Simulation summary

crystal	space group	system	method	cell volume per atom [Å^3/atom]	expt.
NiCu7	Cmmm	-	PET-OMat-S (machine-learned potential)	11.6	-
ordered Pb2Hf0.5Zr0.5SnO6	Amm2	-	DFT-PBEsol	14.0	-
cubic BaZrO3	-	biaxial ε∥ = +1%, (110) plane	AM05	15.0	unstrained BaZrO3 (Pm-3m): volume 14.73 Å³/atom (diffraction)
MnSn3Te4	Pm-3m	-	PET-OMat-S (machine-learned potential)	31.0	-
Nb2SiN	P4/mmm	-	DFT-PBEsol	13.7	-
MgPb2TeO6	Fm-3m	biaxial ε∥ = +1%, (001) plane	DFT-PBE	13.3	unstrained MgPb2TeO6 (Fm-3m): volume 12.79 Å³/atom (diffraction)
CsCl-type NiAl	-	-	PBE+rVV10L	12.0	volume 11.96 Å³/atom (diffraction)
Nb5Fe4Si4	I4/m	-	DFT-PBE	14.0	-
MoVN2	P4/mmm	-	DFT-PBEsol	9.2	-
Mn2CoNi	Pmmm	-	MEAM (force field)	11.5	-
Ba2SrZr3O9	Cmmm	under an applied pressure of 20 GPa	DFT-PBEsol	13.2	-
NaSnSb	P63mc	-	DFT-PBE	32.5	-
VIrSi2	Pmc21	-	DFT-r2SCAN	13.4	-
VWN2	Pmm2	under an applied pressure of 10 GPa	DFT-PBEsol	9.0	-
SrLaAuSi3	Amm2	-	DFT-r2SCAN	23.1	-
beta-quartz SiO2	-	-	DFT-PBE	14.0	volume 13.23 Å³/atom (diffraction)
ordered In0.5Ga0.25Al0.25As	Cm	-	DFT-r2SCAN	25.5	-
CoNiSi4	C2/m	-	GFN1-xTB (tight binding)	14.2	-
SnTi2MoS8	P3m1	-	optB88-vdW	20.1	-
Al2B4N5As	Cm	-	r2SCAN+rVV10	12.4	-
YScN2	C2/m	biaxial ε∥ = +2%, (001) plane	DFT-PBEsol	13.2	-
perovskite KNiF3	-	biaxial ε∥ = +1.5%, (001) plane	DFT-PBE	13.7	-
Ag5CuSn2	Pmm2	-1% biaxial strain in the (010) plane	PET-OMat-S (machine-learned potential)	18.6	-
ordered Hf0.5Zr0.5Si	P21/m	-	optB86b-vdW	17.3	-
Ba4Mg3NiF16	Cm	-	PBE+U	15.1	-
Ca2SSe	P-6m2	-	DFT-r2SCAN	30.0	-
ordered HgS0.5Te0.25Se0.25	P-4m2	biaxial ε∥ = +3.6%, (110) plane	DFT-PBEsol	28.9	-
HgZnS2	P63mc	at 4.5 GPa	DFT-PBE	21.8	-
Sb2Se3	C2/m	-	PBE+D3	27.9	Sb2Se3 (Pnma): volume 27.09 Å³/atom (diffraction)
BaSrZr2O6	Cmcm	+1.6% biaxial strain in the (001) plane	DFT-PBE	15.0	-
CoCu	P63/mmc	-	MACE-MPA-0 (machine-learned potential)	11.4	-
Hf3Si3N8	C2	-	DFT-PBEsol	11.5	-